Simulation summary

With PET-OMAD-S (machine-learned potential), we obtain for B2 AuCd [Pm3̄m] (+1% biaxial strain in the (110) plane) an atomic volume of 18.4 Å3/atom. In the lab, unstrained AuCd (Pm-3m) shows a volume of 18.30 Å³/atom (diffraction).

With GGA-PBEsol, we obtain for ordered Si₀.₀₆₂₅Ge₀.₉₃₇₅ [P3m1] (+2% biaxial strain in the (0001) plane) an atomic volume of 23.5 Å3/atom.

With PBE+D3(BJ), we obtain for double perovskite Ba₂ScNbO₆ an atomic volume of 14.0 Å3/atom.

Calculations on Co4GeSi [P-6m2] (at 6 GPa) with MACE-MPA-0 (machine-learned potential) yield an atomic volume of 11.0 Å3/atom.

With MACE-MPA-0 (machine-learned potential), we obtain for Mo₂CoNiSi₈ [P2/m] (at 4 GPa) an atomic volume of 13.8 Å3/atom.

Calculations on Co₂PtPd [P4mm] (-2.4% biaxial strain in the (110) plane) with EAM (force field) yield an atomic volume of 12.8 Å3/atom.

Calculations on Cd5HgSTe5 [Cm] with GGA-PBEsol yield an atomic volume of 32.6 Å3/atom.

With GGA-PBEsol, we obtain for AgCuPdSn [R3m] (at 6 GPa) an atomic volume of 15.3 Å3/atom.